cotunnite-type CaH2 (space group Pnma)
functional: DFT (PBEsol)
min. optical phonon freq. at Γ (imag. as negative): 126.8 cm-1
average high-frequency dielectric constant: 4.683
mean long-wavelength refractive index: 2.164

hexagonal LaCl3 (space group P63/m)
functional: DFT (r2SCAN)
calculated energy gap: 4.43 eV
measured: band gap = 7.0 eV